Calculated properties

ordered Si₀.₅Sn₀.₃₇₅Ge₀.₁₂₅ in P1 by PBEsol → highest zone-centre vibration of the computed cell 475.0 cm⁻¹, energy of mixing from SiGe and SiSn in the C2/c structure 13.30 meV/atom
CsAlS₂ in C2/c by PBEsol → transverse speed of sound in a polycrystal 1.656 km/s, elastic Debye temperature 176.7 K
TaW₂Mo in Immm, under an applied pressure of 4 GPa by PBEsol → volume 16 Å³/atom
In5N2P2As in R3m by PBEsol → lowest optical phonon at the zone centre (negative if imaginary) 31.56 cm⁻¹
W₂MoPt in P4/mmm by PET-MAD-S 1.6 (machine-learned potential) → elastic constant C44 116.6 GPa, Poisson's ratio (Hill average) 0.348, longitudinal speed of sound in a polycrystal 4.649 km/s, transverse speed of sound in a polycrystal 2.246 km/s, elastic Debye temperature 301.2 K
MgYNi₂P₂ in P3̄m1 by HSE06 → calculated band gap 0.0 eV
ordered Zr₀.₅Ti₀.₅N in C2/m by r2SCAN+D3(BJ) → density of states within about 0.4 eV of the Fermi level 0.422 states/eV per atom
CsRbO2 in C2221 by PBEsol → longitudinal speed of sound in a polycrystal 3.081 km/s, transverse speed of sound in a polycrystal 1.443 km/s, elastic Debye temperature 169.1 K
In₂Ga₂AlP₅ in Imm2 by r2SCAN-L → calculated band gap 1.6 eV
VMoNbS₆ in Cm by rVV10 → energy of formation -1.0 eV/atom
ScInN2 in R-3m, at 10 GPa by WC → volume 11 Å³/atom
Al₂Ru in Pmmm by PBEsol → resistivity from phonons at 300 K (in the basal plane) 7.393 μΩ cm, resistivity from phonons at 300 K (along c) 14.11 μΩ cm, electron-phonon coupling constant λ 0.121, electrons' mean free path at 300 K 29.37 nm
MgZnHfTiN₄ in P2/m by LDA → volume 10 Å³/atom
La5YAu4Li2 in I4mm by OFR2 (remark: doubtful: it includes the strain energy of another functional's geometry) → energy of formation -0.5 eV/atom
lucabindiite (KAs₄O₆Cl) by HSE06 → lattice constant a 5.260 Å, lattice constant c 9.160 Å, density 3.558 g/cm³, mean distance to the nearest neighbour 2.061 Å; vs experimental value: a = 5.252, c = 8.88 Å (X-ray diffraction)
Sn₂BiSbSe₅ in R3m by rVV10 → density of states within about 0.2 eV of the Fermi level 0.100 states/eV per atom, shear modulus (Hill average) 12.10 GPa, Young's modulus (Hill average) 32.49 GPa, elastic constant C11 62.62 GPa, elastic constant C12 29.65 GPa, elastic constant C13 23.70 GPa
Sr6Ca2N4Se in R3m, -0.8% biaxial strain in the (0001) plane by PBEsol → volume 26 Å³/atom
PtSbTe in Pmn21 by PBEsol → lowest optical phonon at the zone centre (negative if imaginary) 59.75 cm⁻¹, electron-phonon coupling constant λ 0.534, electrons' mean free path at 300 K 5.710 nm
NbZr₂C in Cmcm, biaxial ε∥ = +3%, (010) plane by r2SCAN → lowest optical phonon at the zone centre (negative if imaginary) -91.13 cm⁻¹
InGaB₂Sb₄ in Amm2 by HISS → calculated smallest direct gap 0.396 eV
LiHg2TlSe4 in I-42m by PET-MAD-S 1.6 (machine-learned potential) → volume 29 Å³/atom
TaTi₂W₃ in P4/mmm by PBEsol → resistivity times mean free path, ρλ (in the basal plane) 4.404 10⁻¹⁶ Ω m², resistivity times mean free path, ρλ (along c) 5.754 10⁻¹⁶ Ω m², Poisson's ratio (Hill average) 0.382, longitudinal speed of sound in a polycrystal 4.530 km/s, transverse speed of sound in a polycrystal 1.982 km/s, elastic Debye temperature 265.1 K
CaCuF₆ in R3̄, biaxial ε∥ = -0.8%, (0001) plane by HSE06 → volume 14 Å³/atom
Hf₂Nb₂CN₃ in P4/mmm by PBEsol → elastic constant C33 637.0 GPa, elastic constant C44 121.5 GPa, Poisson's ratio (Hill average) 0.257, longitudinal speed of sound in a polycrystal 6.928 km/s, transverse speed of sound in a polycrystal 3.961 km/s, elastic Debye temperature 587.5 K
TlAs in P4/nmm by vdW-DF-cx → volume 24 Å³/atom
Cd₃HgSeTe₃ in R3m by r2SCAN → density 6.158 g/cm³, mean distance to the nearest neighbour 2.776 Å, lattice constant a 4.570 Å, lattice constant c 44.70 Å, mean distance from the Hg site to its 4 nearest neighbours 2.787 Å
ordered In₀.₂₅Ga₀.₇₅N in P4̄m2, +2.25% [100] uniaxial strain by HSE06 → calculated band gap 1.9 eV; vs experimental value: In0.25Ga0.75N (alloy, P63mc): band gap = 2.55 eV (film, 105 nm, 295 K, optical transmission)
CuAlCl4 in I-4 by LDA → volume 22 Å³/atom; vs experimental value: CuAlCl4 (Pna21): volume = 25.06 Å³/atom (293 K, diffraction)
Ba₂TiSnO₆ in Fm3̄m, under an applied pressure of 3 GPa by r2SCAN → lattice constant a 8.086 Å, density 6.749 g/cm³, mean distance to the nearest neighbour 2.161 Å, shortest distance from Ti to its first shell of neighbours 1.974 Å, longest distance from Ti to its first shell of neighbours 1.974 Å, change in volume -1.690 %
ordered BeS₀.₂Te₀.₈ in R3m, biaxial ε∥ = -1%, (101̄0) plane by PBEsol → volume 20 Å³/atom
Cu2O in Pn-3m by LAK → calculated smallest direct gap 0.955 eV; vs experimental value: band gap = 2.17 eV
Hg₇SeTe₆ in R3m by HSE06 → calculated band gap 0.0 eV